Computed values

At the PBEsol level, YLuNi2Sb2 (P-4m2) (2 + 2 superlattice) shows a formation energy of -0.9 eV per atom.

According to PET-MAD-S 1.6 (machine-learned potential), rhombohedral B$_3$Al$_2$P$_4$As (No. 160) has an elastic constant C44 of 62.45 GPa, a Poisson's ratio (Hill average) of 0.225, a Vickers hardness (empirical estimate) of 11.02 GPa, a longitudinal speed of sound in a polycrystal of 8.136 km/s, a transverse speed of sound in a polycrystal of 4.849 km/s and an elastic Debye temperature of 644.3 K.

At the r2SCAN level, orthorhombic Al$_6$As$_5$Sb (No. 21) (P = 3 GPa) (remark: without LO-TO splitting) shows a highest zone-center phonon of 399 cm⁻¹.

At the PBEsol level, monoclinic Fe$_2$CoPd$_3$ (No. 10) shows a magnetic moment of 1.5 μB per atom.

At the PBEsol level, HgAs2O6 (P-31m) shows a volume of 12 Å³ per atom. When it is measured, the volume is 11.28 Å³/atom (293 K, diffraction).

At the PBEsol level, monoclinic Rb$_4$Pd$_2$AsP$_3$ (No. 6) shows a formation energy of -0.5 eV per atom.

At the r2SCAN level, orthorhombic WS$_3$ (No. 51) shows a volume of 30 Å³ per atom.

According to r2SCAN, Sc3GaN4 (Cmmm) has a longest distance from Ga to its first shell of neighbours of 2.278 Å.

According to r2SCAN+D3(BJ)-ATM, tetragonal Ca$_2$ScO$_3$Cl (No. 129) (lattice parameters set to Sr$_2$ScO$_3$Cl values) (remark: without LO-TO splitting) has a highest zone-center phonon of 697 cm⁻¹.

According to r2SCAN, beta-Li$_3$Sb ((001)-plane biaxial strain: +1%) has an energy relative to the unstrained cell of 0.408 meV/atom and a mean in-plane stress, positive in tension of 0.487 GPa.

According to WC, cubic CaLi$_2$In (No. 225) (lattice parameters set to CaAu$_2$In values) has a density of states within about 0.2 eV of the Fermi level of 0.662 states/eV per atom and a mean Fermi velocity of 3.983 10⁵ m/s.

At the MS2 level, tetragonal Ba$_2$ScAgO$_4$ (No. 123) shows a calculated smallest direct gap of 2.289 eV.

At the PBEsol level, orthorhombic In$_6$P$_5$As (No. 21) shows a formation energy of -0.2 eV per atom.

According to HSE06, MgCuAl (Imma) has a density of states within about 0.4 eV of the Fermi level of 0.218 states/eV per atom.

According to B3PW91, monoclinic SnSi$_7$ (No. 8) has a calculated smallest direct gap of 1.578 eV.

According to HSE06, triclinic CsVOBrCl$_3$ (No. 1) has a volume of 32 Å³ per atom.